| Formula | Symmetry | System | Functional | Result | experimental value |
|---|---|---|---|---|---|
| Sr₃Ir₄Sn₄ | I-43m | - | DFT-r2SCAN | formation energy -0.58 eV/atom | - |
| ZrMoGa | I4/mmm | - | DFT-r2SCAN | magnetic moment per atom 0.00 μ_B/atom | - |
| LiSrBiSe₃ | Imm2 | - | r2SCAN+rVV10 | mass density 5.64 g/cc; signed distance to the hull of all other phases (positive above) 44 meV/atom; E_coh 3.67 eV/atom | - |
| RuRhSb₂ | P2₁/m | - | DFT-r2SCAN | mass density 10.00 g/cc; signed distance to the hull of all other phases (positive above) -1 meV/atom; E_coh 4.57 eV/atom; DOS at the Fermi level 0.20 per eV per atom | - |
| NbTe₄I | C2/m | - | r2SCAN+D4 | minimum energy spacing between the highest and second-highest valence bands near the band edge 0.32 eV; smallest principal effective mass of holes 0.27 m0; highest hole effective mass in any crystal direction 1.68 m0; vertical energy spacing from the valence band edge to the next band below 0.41 eV; intralayer anisotropy factor of m_e* (largest/smallest) 14.5; lightest in-plane electron effective mass 0.59 m0 | - |
| RhBO3 | R-3c | start: r²SCAN | GW (G0W0 from r2SCAN) | computed band gap E_g 2.78 eV | - |
| Mg₂Ir₃Ge | P6₃/mmc | - | a learned potential, at 300 K with vibrations, on a structure that the potential relaxed and DFT didn't | volume at 300 K from a machine-learned potential including vibrational effects 15.98 A^3/atom | - |
| Cs₂Zn₂Te₅ | C2/m | element: Te | r2SCAN, with a core hole | mean Te 3d5/2 BE (with core hole) 572.28 eV; site-to-site spread in Te 3d5/2 binding energy (max − min) 1.32 eV | - |
| LaCuS₂ | P2₁/c | - | r2SCAN+rVV10 | V/N 20.4 A^3/atom | volume = 20.70 Å³/atom (diffraction) |
| avogadrite (KBF₄) | Pnma | - | r2SCAN+rVV10 | magnetic moment per atom 0.00 μ_B/atom | - |
| LaAuCd | P-62m | - | r2SCAN+rVV10, from the Fermi surface | average Drude plasma frequency 3.71 eV | - |
| SrCu₂Ge₂ | I4/mmm | - | DFT-PBEsol | ρ(300 K) for 8 nm × 8 nm wire 17.3 μΩ·cm | - |